{"formula": "Ti3ZrO8", "sg": "Pm", "case": "-1.2% uniaxial deformation along [010]", "xc": "PET-MAD-S 1.6 (machine-learned potential)", "volume [Å³ per atom]": 12.0}
{"formula": "GaCo3", "sg": "Fm-3m", "xc": "GGA-PBEsol", "compression modulus [GPa]": 213}
{"formula": "monoclinic KO3Cl", "xc": "HSE", "theoretical lowest direct band-gap energy E_dir [eV]": 7.141, "expt.": "band gap = 8.0 eV (reflection and photoemission yield spectra)"}
{"formula": "L10 CoPt", "sg": "P4/mmm", "case": "+3.38% shear strain between [100] and [001]", "xc": "rSCAN", "magnetic moment [μB per atom]": 1.26, "expt.": "unstrained CoPt (P4/mmm): net moment = 1.2 μB/atom"}
{"formula": "tetrafluoroethylene (C2F4)", "sg": "P21/c", "case": "external pressure of 2 GPa", "xc": "evGW0@r²SCAN", "theoretical lowest direct band-gap energy E_dir [eV]": 9.324}
{"formula": "In5SbAlP7", "sg": "R3m", "xc": "HSE", "remark": "doubtful: it includes the strain energy of another functional's geometry", "ΔH_f [eV/atom]": -0.21}
{"formula": "Ta2HfS2Se4", "sg": "P3m1", "case": "(0001) biaxial strain, ε = +4.5%", "xc": "r²SCAN+D3(BJ)", "lattice strain Δd/d_0 of the (0001) planes [%]": -1.073}
{"formula": "ZnRu3", "sg": "Imm2", "xc": "MACE-MPA-0 (machine-learned potential)", "volume [Å³ per atom]": 14.0}
{"formula": "MnTiBr6", "sg": "R-3", "xc": "GGA-PBEsol", "remark": "without LO-TO splitting", "ω_max(Γ) [1/cm]": 231}
{"formula": "PdCu5V2", "sg": "P-4m2", "xc": "GGA-PBEsol", "reflectivity at 589 nm [%]": 53.04, "n at 589 nm": 4.116, "n at 193 nm": 1.657, "Im(ñ) at 193 nm": 1.921}
{"formula": "Al6Ta", "sg": "C2/m", "xc": "r²SCAN", "remark": "without LO-TO splitting", "ω_max(Γ) [1/cm]": 342}
{"formula": "AlAgGeO4", "sg": "C2", "xc": "r²SCAN", "remark": "doubtful", "directionally averaged hole effective mass (harmonic mean) [m_0]": 4.656}
{"formula": "h-boron nitride", "case": "+0.5% uniaxial deformation along [1-100]", "xc": "rev-vdW-DF2", "electron effective mass [m_0]": 0.52}
{"formula": "Ni5In", "sg": "P-62m", "xc": "r²SCAN", "magnetic moment [μB per atom]": 0.37}
{"formula": "COTe", "sg": "R3m", "case": "uniaxial ε_[11-20] = +2%, ε_⊥ = 0", "xc": "optB88-vdW", "remark": "doubtful", "directionally averaged hole effective mass (harmonic mean) [m_0]": 1.560}
{"formula": "Sr3Fe2O4Cl2", "sg": "I4/mmm", "xc": "r²SCAN", "magnetic moment [μB per atom]": 0.69}